Simulation summary

Crystal & Symmetry & Functional & Remark & Formation energy [eV per atom] & experiment \\
\hline
Ga$_{10}$AlInSb$_8$As$_4$ & P1, No. 1 & r2SCAN & - & -0.28 & - \\
Y4As2SbBi & P2/m & BEEF-vdW & doubtful: it includes the strain energy of another functional's geometry & -1.24 & - \\
TiV$_2$Ru & F$\bar{4}$3m, No. 216 & PET-OMAD-S (machine-learned potential) & - & -0.29 & - \\
Zr$_2$Al$_3$ & P4/m, No. 83 & PET-OMAD-S (machine-learned potential) & - & -0.49 & Zr2Al3 (orthorhombic Zr2Al3 type (oF40), Fdd2): formation enthalpy = -298 kJ/mol (298 K, solution calorimetry in liquid Al) \\
Ti$_2$Ni & Fd$\bar{3}$m, No. 227 & PBEsol & - & -0.29 & formation enthalpy = -20 kcal/mol (298 K) \\
Y$_3$Ge$_2$ & P4/mbm, No. 127 & SevenNet-l3i5 (machine-learned potential) & - & -0.85 & - \\
ordered Ag$_2$Al$_{0.5}$Ga$_{0.5}$BS$_4$ & C2, No. 5 & PBEsol & doubtful: it relaxed to a cell whose proportions differ from the given one's by over 8% & -0.47 & - \\
Fe4Co5Al3 & Imm2 & LDA & doubtful: it includes the strain energy of another functional's geometry & -0.33 & - \\
LaSeO$_3$F & P2$_1$/m, No. 11 & r2SCAN+D3(BJ)-ATM & - & -2.55 & - \\
Sr2HfZrO6 & I4/m & MS-B86bl & - & -3.25 & - \\
ordered PbSi$_{2.5}$Ge$_{1.5}$O$_9$ & Pm, No. 6 & PBEsol & - & -2.25 & - \\
Ba3Al2Sn2 & Immm & r2SCAN & - & -0.64 & - \\
Ir$_4$NiPd$_4$ & Imm2, No. 44 & PET-OMat-S (machine-learned potential) & - & 0.11 & - \\
Au$_8$Cu & I4/mmm, No. 139 & r2SCAN & - & -0.01 & - \\
HfTiPd4O12 & C2/m & SCAN & doubtful: it includes the strain energy of another functional's geometry & -1.55 & - \\
Mg$_4$IrPdGe$_2$ & P$\bar{6}$m2, No. 187 & r2SCAN & - & -0.50 & - \\
TaMo3S6Te2 & Cm & rVV10 & - & -0.79 & - \\
V$_2$Ir$_3$Zn & P4/mmm, No. 123 & OFR2 & doubtful: it includes the strain energy of another functional's geometry & -0.46 & - \\
LaY$_3$Ag$_4$O$_4$ & I4mm, No. 107 & SevenNet-l3i5 (machine-learned potential) & - & -1.92 & - \\
orthorhombic thallium bromide & - & rev-vdW-DF2 & - & -1.02 & TlBr (Pm-3m): formation enthalpy = -172 kJ/mol (298 K) \\
CaCuAl & I4/mmm, No. 139 & HSE06 & doubtful: it includes the strain energy of another functional's geometry & -0.25 & - \\
Pb$_4$SnSSe$_4$ & C2/m, No. 12 & r2SCAN & - & -0.63 & - \\
In$_2$GaP$_2$Sb & Cm, No. 8 & SevenNet-l3i5 (machine-learned potential) & - & -0.23 & - \\
Pd$_6$MnCoPt$_2$Ni$_{14}$ & Fmm2, No. 42 & PET-OMat-S (machine-learned potential) & - & -0.01 & - \\